{"formula": "monoclinic GaTe", "sg": "C2/m, No. 12", "experiment": "volume 29.94 Å³/atom (diffraction)", "xc": "rVV10", "cell volume per atom [Å³/atom]": 31.4}
{"formula": "ZnRa₂SeO₆", "sg": "Fm-3m, No. 225", "xc": "PET-MAD-S 1.6 (machine-learned potential)", "frequency of the lowest Γ-point optical mode (negative values denote imaginary frequencies) [1/cm]": 103.0}
{"formula": "AuCu2Sn", "sg": "P3m1", "xc": "r2SCAN meta-GGA", "second-order elastic constant C44 [GPa]": -26.23, "Drude plasma energy ħω_p averaged over directions [eV]": 8.412, "unscreened plasma energy in the basal plane [eV]": 8.464, "intraband plasma frequency ω_p (E ∥ c) [eV]": 8.308, "⟨ρλ⟩ (orientational average) [10⁻¹⁶ Ω m²]": 8.458, "in-plane ρ_0 × λ (⊥ c) [10⁻¹⁶ Ω m²]": 8.319}
{"formula": "CuRuHf₂", "sg": "Fm-3m, No. 225", "case": "uniaxial strain ε = -1.6% along [110]", "xc": "HSE06 hybrid DFT", "computed band gap E_g [eV]": 0.00}
{"formula": "Ga₃CuSb₂Se₂", "sg": "P-4m2, No. 115", "case": "in the CuGa₃As₂Se₂ lattice", "xc": "HSE06 hybrid DFT", "remark": "without LO-TO splitting", "highest phonon wavenumber at q = 0 (without LO–TO splitting) [1/cm]": 286}
{"formula": "Al₂Ni₃Si", "sg": "P4/mmm, No. 123", "xc": "HSE12", "cell volume per atom [Å³/atom]": 11.4}
{"formula": "TiZr₃N", "sg": "Pm-3m, No. 221", "xc": "HSE06 hybrid DFT", "computed band gap E_g [eV]": 0.00}
{"formula": "In₂Sc₃Y₂N₇", "sg": "R3m, No. 160", "case": "(0001)-plane biaxial strain: -1.5%", "xc": "HSE06 hybrid DFT", "frequency of the lowest Γ-point optical mode (negative values denote imaginary frequencies) [1/cm]": 66.79}
{"formula": "PbCl₂", "sg": "P2₁/m, No. 11", "case": "(100)-plane biaxial strain: +0.5%", "experiment": "unstrained PbCl2 (cotunnite, Pnma): refractive index 2.199 (at 589 nm)", "xc": "HSE06+BSE", "lowest direct exciton binding energy [eV]": 0.596, "index of refraction at 589 nm (excitons included)": 2.374}
{"formula": "ZrScO", "sg": "P4/nmm, No. 129", "xc": "HSE06 hybrid DFT", "computed band gap E_g [eV]": 0.00}
{"formula": "BiCa", "sg": "P6₃/mmc, No. 194", "xc": "DFT (PBEsol)", "cell volume per atom [Å³/atom]": 33.7}
{"formula": "CdAu₂GeS₃Se", "sg": "Cm, No. 8", "xc": "HSE06 hybrid DFT", "average nearest-neighbor distance at the 4-coordinate Au site [Å]": 2.697}
{"formula": "ZnSn₂PbSe₄", "sg": "Cm, No. 8", "xc": "r2SCAN meta-GGA", "formation energy from the elements [eV per atom]": -0.55}
{"formula": "Ga₄PAs₂Sb", "sg": "R3m, No. 160", "xc": "DFT (PBEsol)", "remark": "without LO-TO splitting", "highest phonon wavenumber at q = 0 (without LO–TO splitting) [1/cm]": 352}
{"formula": "MoV₅", "sg": "P4/mmm, No. 123", "xc": "r2SCAN meta-GGA", "ρ_calc [g/cc]": 7.130, "average nearest-neighbor distance ⟨d_NN⟩ [Å]": 2.599, "unit-cell edge length a [Å]": 3.014, "c-axis length [Å]": 8.993, "d_avg (V site to first-shell neighbours) [Å]": 2.697}
{"formula": "CdCu₂SiS₂Te₂", "sg": "C2, No. 5", "case": "uniaxial strain ε = -1% along [001]", "xc": "HSE06 hybrid DFT", "remark": "without LO-TO splitting", "highest phonon wavenumber at q = 0 (without LO–TO splitting) [1/cm]": 487}